Computed values

Y2CuCoO6 in P2_1/c was studied in r2SCAN+U, where its average volume per atom equals 11 Å³ per atom.

Li2SrCaF6 in Cm was studied in HSE06, on the structure from HSE06, where its ε∞ (HSE06) equals 2.16.

Ra3Mn4O9 in P-6m2 was studied in r2SCAN+U (remark: the magnetic order is undecided), where its net magnetization equals 0.4 μ_B/atom.

KIrCd3 in Pm-3m was studied in DFT-r2SCAN, where its density equals 6.63 g/cm³, its energy above the lowest-energy combination of other phases equals 45 meV atom⁻¹, its cohesive energy Ec equals 2.28 eV/atom and its density of states at the Fermi energy equals 0.29 per eV per atom.

When FeInO3 (P63/mmc) is measured, the volume is 11.67 Å³/atom (296 K, diffraction). hexagonal FeInO3 in P63/mmc was studied in DFT-HSE06, where its average volume per atom equals 12 Å³ per atom.

Measurements on Li3PS4 (amorphous) find a Young's modulus of 17 GPa (75Li2S-25P2S5 glass, approximate, compression stress-strain curve). lithium orthothiophosphate (Li3PS4) in P-43m was studied in DFT-r2SCAN, where its modulus of rigidity (G) equals 6 GPa and its Young's modulus equals 16 GPa.

Measurements on Mg2TiO4 (Fd-3m) find a formation enthalpy of -2164 kJ/mol (298 K). Within DFT-HSE06, normal spinel dimagnesium titanate is found to have a heat of formation of -3.0 eV/atom.

MgAs2O6 in P-31m was studied in DFT-HSE06, where its calculated band-gap energy equals 5.3 eV.

NaFeIr2O8 in P2 was studied in r2SCAN+U, where its density equals 7.40 g/cm³, its energy above the lowest-energy combination of other phases equals 56 meV atom⁻¹ and its density of states at the Fermi energy equals 0.09 per eV per atom.

MnSnS2 in Pmmn was studied in DFT-r2SCAN, where its net magnetization equals 0.0 μ_B/atom.

Within DFT-r2SCAN, EuYClF4 in P4/nmm is found to have a density of 4.78 g/cm³, an energy above the lowest-energy combination of other phases of 58 meV atom⁻¹ and a cohesive energy Ec of 5.59 eV/atom.

Within DFT-r2SCAN, Cr4OS5 in C2 is found to have a highest magnetic moment on any atom of 2.49 Bohr magnetons, a magnetic polarization J of 0.00 T and an energy change from FM to the most stable non-FM ordering of -25 meV per magnetic atom.

Within r2SCAN+rVV10, Cs2AuICl6 in C2/m is found to have an average volume per atom of 34 Å³ per atom.

gadolinium oxide hydroxide (GdO(OH)) in Pmn2_1 (compare: structure) was studied in LDA against the same structure, where its LDA energy relative to the lower-energy structure reported for its trial equals 32 meV atom⁻¹.

Within r2SCAN+rVV10, SrPb2Cl6 in P-62m is found to have a density of 5.28 g/cm³, an energy above the lowest-energy combination of other phases of 11 meV atom⁻¹ and a cohesive energy Ec of 3.72 eV/atom.

BaTeBr6 in R-3 was studied in DFT-HSE06, where its calculated minimum vertical gap between the valence and conduction bands equals 2.50 eV.

Within DFT-r2SCAN, TiAuIn in F-43m is found to have a density of 9.60 g/cm³, an energy above the lowest-energy combination of other phases of 1 meV atom⁻¹ and a cohesive energy Ec of 3.87 eV/atom.

Co8H in Cmmm was studied in DFT-r2SCAN, where its average volume per atom equals 10 Å³ per atom.

Zr6Rh2Ga in I4/mcm (non-spin-polarized) was studied in DFT-r2SCAN, where its calculated band-gap energy equals 0.0 eV.

Within r2SCAN+U, AlVF6 in R-3 is found to have a density of 3.43 g/cm³ and an energy above the lowest-energy combination of other phases of 5 meV atom⁻¹.

Ni2MnCl6 in C2/m was studied in r2SCAN+U+rVV10, where its highest magnetic moment on any atom equals 4.48 Bohr magnetons, its magnetic polarization J equals 0.00 T and its energy change from FM to the most stable non-FM ordering equals -1 meV per magnetic atom.

Within DFT-HSE06, Na3LaBr6 in C2 is found to have a calculated minimum vertical gap between the valence and conduction bands of 5.48 eV.

α-cristobalite BeF2 in P41212 was studied in DFT-HSE06, where its calculated minimum vertical gap between the valence and conduction bands equals 10.68 eV.

Within DFT-HSE06, AuOBr in P3m1 is found to have a calculated minimum vertical gap between the valence and conduction bands of 2.15 eV.

Within r2SCAN+rVV10, UPdSb in P6_3mc is found to have an average volume per atom of 23 Å³ per atom.

ordered TiTa0.5Nb0.5 in Cmmm was studied in DFT-r2SCAN, where its average volume per atom equals 18 Å³ per atom.

Within DFT-r2SCAN, Nb4Rh3B3 in Pm-3m is found to have a density of 8.51 g/cm³, an energy above the lowest-energy combination of other phases of 512 meV atom⁻¹, a cohesive energy Ec of 6.29 eV/atom and a density of states at the Fermi energy of 0.89 per eV per atom.

Within r2SCAN+rVV10, Ta2NbS2 in Aem2 is found to have a calculated band-gap energy of 0.0 eV.

Within DFT-r2SCAN, double perovskite Cs2NaScBr6 in Fm-3m is found to have a density of 3.95 g/cm³, an energy above the lowest-energy combination of other phases of -12 meV atom⁻¹ and a cohesive energy Ec of 3.48 eV/atom.

HfBe4C3 in R-3m was studied in r2SCAN+rVV10, where its modulus of rigidity (G) equals 222 GPa and its Young's modulus equals 499 GPa.

K2Sr8O9 in R-3m was studied in DFT-HSE06, where its calculated band-gap energy equals 1.4 eV.

Within DFT-r2SCAN, KLiOs2O6 in P6_3/mmc is found to have an average volume per atom of 13 Å³ per atom.